trigonal PtRu5 (P-3m1, no. 164) by revPBE -> calculated band gap 0.00 eV
cubic Cd3ZnS4 (P-43m, no. 215) by PBEsol+SOC -> calculated band gap 1.17 eV
tetragonal GeO2 (I4_1/amd, no. 141) by HSEsol -> calculated band gap 4.25 eV; vs lab value: GeO2 (rutile, P42/mnm): band gap = 4.6 eV (single crystal, spectroscopic ellipsometry)
monoclinic Sn2PbSeTe2 (P2_1/m, no. 11) by PBE0@PBE -> calculated band gap 0.92 eV
rhombohedral SrHfO3 (R3m, no. 160), P = 10 GPa by GW (G₀W₀@PBE) -> calculated band gap 5.69 eV; vs lab value: SrHfO3 (cubic perovskite, Pm-3m) at ambient pressure: band gap = 6.1 eV
In8Te3Se3S2 (P3m1) by PBE+D3(BJ) (remark: doubtful: the gap is so narrow that the bands may be crossed or inverted) -> calculated band gap 0.09 eV
orthorhombic GaSn (Imm2, no. 44) by r²SCAN -> calculated band gap 0.00 eV
alpha-Hg2MoO4 by optB88-vdW -> calculated band gap 1.59 eV
half-Heusler ZrNiSn (F-43m, no. 216) by GW (G₀W₀@PBE) (remark: doubtful: the step to a band edge, which was taken from another method's bands, may not hold here) -> calculated band gap 1.01 eV; vs lab value: band gap = 0.45 eV (half-Heusler, single crystal, optical reflectivity with Kramers-Kronig analysis)
trigonal CdZnO2 (P3m1, no. 156) by MS2 (remark: doubtful: the gap is so narrow that the bands may be crossed or inverted) -> calculated band gap 0.04 eV
rhombohedral ScGaO3 (R3c, no. 161), P = 7.5 GPa by PW91 -> calculated band gap 4.05 eV
hcp Sc (P6_3/mmc, no. 194) by revPBE+SOC -> calculated band gap 0.00 eV; vs lab value: band gap = 0 eV (a metal, no gap)
cubic SiSn (F-43m, no. 216), uniaxial ε_[111] = +2%, ε⊥ = 0 by rSCAN -> calculated band gap 0.57 eV
rhombohedral PbSnO2 (R3m, no. 160), (0001)-plane biaxial strain: +1.5% by HSE06@PBE -> calculated band gap 1.70 eV
trigonal Al4TeSeS2 (P3m1, no. 156), P = 6 GPa by LAK -> calculated band gap 0.50 eV
SnSi5C6 (P3m1) by GFN1-xTB (tight binding) -> calculated band gap 1.98 eV